Compound	Symmetry	System	Functional	Result	expt.
Li5ReN4	Pmmn, no. 59	-	HSE	calculated band gap 4.08 eV	-
Lu2Ni6B	Fm-3m, no. 225	-	GGA-PBE	formation energy per atom -0.46 eV/atom	-
Y2MgF8	C2/m, no. 12	-	r²SCAN	calculated band gap 8.19 eV	-
Li2InGaTe4	I-4, no. 82	-	r2SCAN+rVV10	mean atomic volume 31.1 Å³/atom	-
SiO2	Cmc2_1, no. 36	start: r²SCAN	GW (G0W0@r2SCAN)	calculated band gap 9.88 eV	SiO2 (phase not stated): band gap 9.0 eV (indirect)
MgPdP	Pnma, no. 62	-	r²SCAN	formation energy per atom -0.65 eV/atom	-
KSc2InTe4	P2/m, no. 10	-	HSEsol	formation energy per atom -1.22 eV/atom	-
CaFe2O4	C2/c, no. 15	-	r2SCAN+U	calculated band gap 1.80 eV	CaFe2O4 (orthorhombic, Pnma): band gap 1.9 eV
Ti2SF	P-6m2, no. 187	-	GGA-PBE	formation energy per atom -1.53 eV/atom	-
ScCoSn	P42/mmc	element: Sn	r²SCAN	¹¹⁹Sn Δδ_IS (max − min over sites) 0.00 mm/s; peak separation of the ¹¹⁹Sn quadrupole doublet 1.61 mm/s	-
PbFCl-type LaSF	-	-	r2SCAN+rVV10	mean atomic volume 18.9 Å³/atom	volume 18.96 Å³/atom (diffraction)
Pb2ZnTeO6	R-3, no. 148	-	HSE	formation energy per atom -1.12 eV/atom	-